DFT results

compound; space group; case; functional; result; measured
cubic Ga4MnO8Zn; F-43m; -; DFT (r2SCAN); largest local spin magnetic moment μ_spin 4.460 Bohr magnetons; -
K2NiF4-type FeO4Sr2; -; magnetic configuration: parallel; hybrid DFT (HSE06); largest local spin magnetic moment μ_spin 3.648 Bohr magnetons; FeO4Sr2 (I4/mmm): ordered moment = 3.5 μB (for Fe, the largest in a cycloid that falls to 1.9 μB, at 1.8 K, by neutron diffraction, on a powder)
rokühnite (Cl2FeH4O2); -; uniaxially strained by +3% along [001]; DFT (r2SCAN); largest local spin magnetic moment μ_spin 3.640 Bohr magnetons; -
LiLa2RuO6; P21/c; +2.4% biaxial strain in the (001) plane, other dimensions held; DFT (r2SCAN); "largest local spin magnetic moment μ_spin 2.035 Bohr magnetons; median optical transition energy 6.536 eV; strain energy per atom 9.353 meV/atom; direction-averaged in-plane stress σ_ip (positive for tension) 5.208 GPa"; unstrained LiLa2RuO6 (P21/c): ordered moment = 2.2 μB (for Ru, give or take 0.2, by neutron diffraction)
layered CrLiO2; R-3m; alternating spin-up and spin-down (10-11) planes; PBEsol+U; largest local spin magnetic moment μ_spin 2.932 Bohr magnetons; CrLiO2 (R-3m): ordered moment = 2.68 μB (for Cr, give or take 0.13)
Mg2Mn2S3Te; R3m; -; revM11; largest local spin magnetic moment μ_spin 4.543 Bohr magnetons; -
NiVO4; Imma; -1.2% biaxial strain in the (001) plane; hybrid DFT (HSE06); largest local spin magnetic moment μ_spin 0.898 Bohr magnetons; -
monoclinic MnMoSe3Te; Pm; -; SOGGA; largest local spin magnetic moment μ_spin 1.742 Bohr magnetons; -